Computed values

Lu5YO9 in P3m1 was studied in r2SCAN meta-GGA, where its atomic volume equals 12.8 Å³ per atom. ordered MgSe₀.₅Te₀.₅ in P3m1 (-0.5% biaxial strain parallel to (0001)) was studied in DFT (PBEsol), where its atomic volume equals 29.4 Å³ per atom. Ga2 S3 Se2 in C2/m was studied in HSE06+D3(BJ), where its atomic volume equals 21.6 Å³ per atom. C1 O2 Ti6 in P3̄1m was studied in MACE-MPA-0 (machine-learned potential), where its atomic volume equals 12.4 Å³ per atom. Within HSE06 hybrid DFT, the Ta-V-Pt compound Ta₃VPt₄ in I4/mmm is found to have an atomic volume of 15.5 Å³ per atom. Ce2N2Se in P-3m1 (-1% biaxial strain in the (0001) plane) was studied in HSE06 hybrid DFT, where its atomic volume equals 18.0 Å³ per atom. ZnTe in F-43m was studied in DFT (PBEsol), where its atomic volume equals 27.9 Å³ per atom. Measurements on it find a volume of 28.22 Å³/atom (diffraction). K2NaRbAg2Bi2 in Pm was studied in r2SCAN meta-GGA, where its atomic volume equals 34.8 Å³ per atom. Within DFT (PBEsol), famatinite In₀.₂₅Ga₀.₇₅As is found to have an atomic volume of 23.9 Å³ per atom. Within HSE06 hybrid DFT, lanthanum aluminum carbide (LaAl₂C₂) in P3̄m1 is found to have an atomic volume of 13.9 Å³ per atom. Within PET-OMat-S (machine-learned potential), Mg3ZnO4 in P3m1 is found to have an atomic volume of 12.3 Å³ per atom. Within optB88-vdW, As2 Cl2 Hg3 in P1̄ is found to have an atomic volume of 29.4 Å³ per atom. Within r2SCAN-L, chalcopyrite-type CuPN₂ (-2.4% biaxial strain parallel to (110)) is found to have an atomic volume of 9.4 Å³ per atom. Within r2SCAN meta-GGA, Al2 B1 Ga1 N4 in I4̄2m is found to have an atomic volume of 9.4 Å³ per atom. Ni4MnGe3 in Im-3m was studied in PET-OMat-S (machine-learned potential) (remark: not the ground state), where its atomic volume equals 12.5 Å³ per atom. magnesium sulfide (MgS) in P4₂/mnm was studied in r2SCAN meta-GGA, where its atomic volume equals 23.5 Å³ per atom. Experimentally, MgS (Fm-3m) has a volume of 17.61 Å³/atom (diffraction). Within r2SCAN meta-GGA, the Ir-Au-Cu compound IrAuCu₂ in R3m is found to have an atomic volume of 13.9 Å³ per atom. Within r2SCAN+rVV10, the Ni-Ag-Cu compound NiAgCu₂ in I4̄m2 is found to have an atomic volume of 12.4 Å³ per atom. sodium lithium tantalum sulfide (Na₂LiTaS₄) in P4̄2m (under uniaxial strain of +2% in the [100] direction) was studied in HSE06 hybrid DFT, where its atomic volume equals 37.1 Å³ per atom. Within r2SCAN meta-GGA, niobium tantalum carbide (NbTa₂C₂) in R3̄m is found to have an atomic volume of 12.8 Å³ per atom. ordered Ga₀.₇₅Al₀.₂₅P₀.₂₅As₀.₇₅ in P3m1 (-2% biaxial strain parallel to (0001)) was studied in PET-OMat-S+D3(BJ) (machine-learned potential), where its atomic volume equals 21.5 Å³ per atom. Bi3 In5 P2 in I4̄m2 was studied in DFT (PBEsol), where its atomic volume equals 32.4 Å³ per atom. Ac1 Hg1 I1 O6 in P312 (-3% biaxial strain parallel to (0001)) was studied in r2SCAN+D3(BJ), where its atomic volume equals 15.2 Å³ per atom. potassium lanthanum oxide (KLaO₂) in R3̄m was studied in r2SCAN+D3(BJ), where its atomic volume equals 18.3 Å³ per atom. Measurements on it find a volume of 18.49 Å³/atom (diffraction).